Computed values

crystal	symmetry	case	expt.	functional	remark	result
TiP-type hafnium phosphide	P6$_3$/mmc	-	-	MACE-MPA-0 (machine-learned potential)	-	formation energy -1.27 eV per atom
Mo3ZrN2	Amm2	at 15 GPa	-	DFT-PBEsol	-	density of states within about 0.2 eV of the Fermi level 0.607 states/eV per atom
alpha-LiFeO2-type lithium indium oxide	-	uniaxial strain ∥ [001]: +2%	-	DFT-PBEsol	-	volume 11.0 Å³ per atom
cubic BaTiO3	Pm-3m	+1.8% shear strain between [001] and [110]	-	CHGNet 0.3.0 (machine-learned potential)	-	energy relative to the unstrained cell 1.234 meV/atom; shear stress 1.687 GPa
Hf$_2$GeSiTe$_2$	P-4m2	+3% (001) biaxial strain	-	DFT-PBEsol	-	volume 20.4 Å³ per atom
Hf4TiSi5	Immm	-	-	DFT (r2SCAN)	-	density 8.069 g/cm³; mean distance to the nearest neighbour 2.629 Å; lattice constant a 3.776 Å; lattice constant b 5.306 Å; lattice constant c 18.54 Å; mean distance from the Si site to its 6 nearest neighbours 2.649 Å
Pt$_3$Se$_4$S$_2$	-	atomically thin sheet	-	DFT-PBE	-	ionization potential 5.88 eV
fluorite-type nickel disilicide	-	external pressure of 3 GPa	-	DFT-PBE	-	lowest optical phonon at the zone centre (negative if imaginary) 308.8 cm⁻¹
BaSrZr$_2$O$_6$	P4/mmm	-	-	SevenNet-0 (machine-learned potential)	-	energy relative to the I-42m structure 12.77 meV/atom
WMoN$_2$	P-3m1	+0.5% (0001) biaxial strain	-	DFT (LDA)	-	density of states within about 0.2 eV of the Fermi level 0.416 states/eV per atom; mean Fermi velocity 7.619 10⁵ m/s
SnGe	P6$_3$/mmc	-	-	DFT-PBE	-	volume 25.1 Å³ per atom
Pt8Ge3Si5	Pm	-1% uniaxial strain along [100]	-	DFT (r2SCAN)	-	lattice constant a 5.607 Å; lattice constant b 7.326 Å; lattice constant c 6.057 Å; density 12.81 g/cm³; mean distance to the nearest neighbour 2.427 Å; shortest distance from Ge to its first shell of neighbours 2.493 Å
HfZrFe$_2$Si$_2$	P-62m	lattice parameters set to HfZrRe$_2$Si$_2$ values	-	DFT-PBE	-	mean distance to the nearest neighbour 2.584 Å; mean distance from the Fe site to its 4 nearest neighbours 2.554 Å
Cd3SSeTe	I4mm	-	-	PET-OMat-S (machine-learned potential)	without LO-TO splitting	highest zone-center phonon frequency 223 cm⁻¹
GdLaPd$_4$	F-43m	+2% (001) biaxial strain	-	PET-OMat-S (machine-learned potential)	-	volume 20.1 Å³ per atom
anti-Ruddlesden-Popper Ba$_4$Sb$_2$O	-	-	a = 5.116, c = 17.946 Å (diffraction)	DFT (r2SCAN)	-	lattice constant a 5.275 Å; lattice constant c 18.36 Å; density 5.257 g/cm³; mean distance to the nearest neighbour 3.032 Å; shortest distance from O to its first shell of neighbours 2.638 Å; longest distance from O to its first shell of neighbours 2.638 Å
Ge$_5$Si$_3$	P3m1	+1.5% (0001) biaxial strain	-	DFT-PBE	without LO-TO splitting	highest zone-center phonon frequency 386 cm⁻¹
Pb$_2$GeSn	P3m1	external pressure of 1 GPa	-	DFT-PBE	-	volume 35.5 Å³ per atom
Zr$_2$Ge$_2$SO	P4mm	-	-	DFT (r2SCAN)	-	formation energy -1.40 eV per atom
Nb$_2$Al$_2$CN$_3$	Cmmm	lattice parameters set to Nb$_2$V$_2$CN$_3$ values	-	DFT-PBEsol	-	density of states within about 0.2 eV of the Fermi level 0.258 states/eV per atom
rutile niobium dioxide	-	-	density = 5.9 g/cm³ (rutile type), a = 4.84, c = 2.99 Å (rutile type, powder)	DFT-PBE	-	density 5.779 g/cm³; mean distance to the nearest neighbour 2.027 Å; lattice constant a 4.962 Å; lattice constant c 2.915 Å; mean distance from the Nb site to its 6 nearest neighbours 2.061 Å
WMoSeTe$_3$	P3m1	+2.4% (0001) biaxial strain	-	r2SCAN+rVV10	-	calculated band gap 0.28 eV
zinc silicon nitride	P3m1	uniaxial strain ∥ [0001]: +1%	-	HSE06@PBE	-	calculated smallest direct gap 2.187 eV
Cu$_2$SnO$_4$	Pbam	-	-	MACE-MPA-0 (machine-learned potential)	-	volume 11.5 Å³ per atom
AlGa$_3$P$_4$	P-43m	-3% (001) biaxial strain	-	DFT-PBEsol	-	density 3.830 g/cm³; mean distance to the nearest neighbour 2.332 Å; shortest distance from P to its first shell of neighbours 2.331 Å; longest distance from P to its first shell of neighbours 2.336 Å; strain normal to the (001) plane 2.725 %
ZnPb3O4	P4mm	-	-	MACE-MPA-0+D3(BJ) (machine-learned potential)	-	shear modulus (Hill average) 16.42 GPa; Young's modulus (Hill average) 42.78 GPa; elastic constant C11 90.33 GPa; elastic constant C12 79.50 GPa; elastic constant C13 16.31 GPa; elastic constant C33 25.42 GPa
PbSnO$_2$	P4mm	+3.6% biaxial strain parallel to (001), zero out-of-plane strain	-	rev-vdW-DF2	without LO-TO splitting	highest zone-center phonon frequency 365 cm⁻¹
H3AlSe3	P212121	-	-	MACE-MPA-0 (machine-learned potential)	-	volume 17.4 Å³ per atom
Ni$_3$Cd$_4$	C2/m	-	-	PET-OMat-S (machine-learned potential)	-	volume 17.7 Å³ per atom
yttria	R-3c	-	Y2O3 (Ia-3): highest zone-centre phonon = 592 cm⁻¹ (powder, Raman)	DFT-PBE	without LO-TO splitting	highest zone-center phonon frequency 565 cm⁻¹
anti-ThCr2Si2-type La$_2$BiO$_2$	-	-	-	DFT-PBEsol	-	formation energy -2.76 eV per atom
Ga2AlAs3	P3m1	-	-	DFT-PBE	-	calculated smallest direct gap 0.518 eV